DFT results

crystal  space group  system  functional  remark  result  lab value
orthoenstatite-type MgGeO3  -  (001) plane strained biaxially by -2.25%, remaining dimensions unchanged  PBEsol  without LO-TO splitting  maximum zone-center phonon frequency (no LO-TO splitting) 920 cm-1  unstrained MgGeO3 (Pbca): highest zone-centre phonon = 903 cm⁻¹ (powder, micro-Raman spectroscopy)
NbMoTi6  P4/mmm  -  r2SCAN  doubtful: the cell is unstable against strain in DFT  stiffness matrix element C44 36.27 GPa; Poisson's ratio (Voigt–Reuss–Hill average) 0.433  -
ScTiCu  Cmmm  -  HSE06  -  near-Fermi-level density of states (DOS, window half-width ≈ 0.2 eV) 0.583 states/eV per atom; near-EF spin polarization -33.76 %; maximum atom-resolved spin moment 0.672 μB  -
Co2NiAl4  R-3m  -  LAK  -  near-Fermi-level density of states (DOS, window half-width ≈ 0.2 eV) 0.432 states/eV per atom  -
Si8Ge3C3Sn2  Pm  at a pressure of 4.5 GPa  PBEsol  -  near-Fermi-level density of states (DOS, window half-width ≈ 0.4 eV) 0.150 states/eV per atom  -
Y3Sc3C2  C2  -  rev-vdW-DF2  -  calculated energy band gap 0.00 eV  -
ZrB12  Fm-3m  -  r2SCAN+rVV10  -  near-Fermi-level density of states (DOS, window half-width ≈ 0.4 eV) 0.096 states/eV per atom  -
In2Ga4SeS5  Cm  +3.6% shear strain between [010] and [100]  evGW@r2SCAN  -  calculated energy band gap 2.49 eV  -
SrTa2O6  P-31m  ε_biax = -1.2% in the (10-10) plane  GLLB-SC  -  direction-averaged hole mass mh (harmonic mean) 1.448 m₀  -
WRh3  P63/mmc  -  mBEEF  -  near-Fermi-level density of states (DOS, window half-width ≈ 0.2 eV) 0.704 states/eV per atom  -
C2H6Cd  P21/c  -  r2SCAN+D3(BJ)  without LO-TO splitting  maximum zone-center phonon frequency (no LO-TO splitting) 3129 cm-1  -
MnS  Cmc21  -  PET-OMat-S (machine-learned potential)  doubtful  V/N 22.6 Å³/atom  MnS (F-43m): volume = 21.95 Å³/atom (diffraction)
Cu3Ag6In2  C2/m  -  HSE06  -  enthalpy of formation 0.00 eV per atom  -
GaB3N2P2  -  2D sheet  PBEsol  -  E_vac − E_VBM 5.14 eV  -
AuPF6  Fm-3m  -  PBEsol  -  V/N 17.5 Å³/atom  -
Mg2SiO4  P-3m1  -  HSE12s  -  energy at which optical absorption first reaches 10 per micrometre 8.104 eV; R(589 nm) 5.182 %; real refractive index (589 nm) 1.589; optical extinction coefficient at a wavelength of 589 nm 0.000; real refractive index (193 nm) 1.722; optical extinction coefficient at a wavelength of 193 nm 0.000  Mg2SiO4 (forsterite, Pnma): refractive index = 1.66 (at 589 nm)
CdZn4Se4Te  R3m  -  BEEF-vdW  -  enthalpy of formation -0.61 eV per atom  -
Y2ScHf3Ir6  Immm  -  rVV10+SOC  -  V/N 18.7 Å³/atom  -
PtZn7Ag  Fmm2  -  MS1  -  near-Fermi-level density of states (DOS, window half-width ≈ 0.2 eV) 0.241 states/eV per atom  -
IrCo2NiSi4  Pmmm  -  MVS  -  near-Fermi-level density of states (DOS, window half-width ≈ 0.2 eV) 0.484 states/eV per atom  -
WNi4Ag3  I4/mmm  lattice parameters set to WPt4Ag3 values  r2SCAN  -  average nearest-neighbor distance 2.675 angstrom; mean distance between the nickel site and the 12 closest atoms 2.835 angstrom  -
AsTe  Cmcm  -  HSE06  -  calculated energy band gap 0.00 eV  -
Nb4B2SnSe  P-6m2  -  r2SCAN  -  enthalpy of formation -0.67 eV per atom  -
layered perovskite Sr2MoO4  I4/mmm  +3.6% shear, axes [110] and [001]  v2-sregTM  -  near-Fermi-level density of states (DOS, window half-width ≈ 0.2 eV) 0.361 states/eV per atom  -
C16H28N2O2Zn  C2  -  r2SCAN  doubtful: it includes the strain energy of another functional's geometry  enthalpy of formation -0.25 eV per atom  -
BiIn2ScTe6  Cm  -  r2SCAN+D3(BJ)  doubtful  direction-averaged hole mass mh (harmonic mean) 0.423 m₀  -
alpha-Fe2O3  -  +2.25% shear, axes [11-20] and [0001]  HSE06  -  maximum atom-resolved spin moment 4.264 μB  unstrained Fe2O3 (α, corundum, R-3c): ordered moment = 5 μB (for Fe, approximate, neutron diffraction)
Tl2AgSb  Amm2  -  HSE06  -  calculated energy band gap 0.00 eV  -
triclinic Ag2Mo2O7  -  ε_biax = -2% in the (100) plane  r2SCAN  -  direction-averaged hole mass mh (harmonic mean) 1.958 m₀; ΔE vs. the undeformed cell 2.880 meV per atom; mean in-plane stress σ∥ (positive = tensile) -1.731 GPa  -
Al2AgAuO4  P-6m2  -  HSE06  -  calculated energy band gap 1.41 eV  -
CH3Cl  P21/c  at a pressure of 4 GPa  rVV10  without LO-TO splitting  maximum zone-center phonon frequency (no LO-TO splitting) 3135 cm-1  -
KAuCdSe2  P2/c  -  r2SCAN  -  incompressibility 22 GPa  -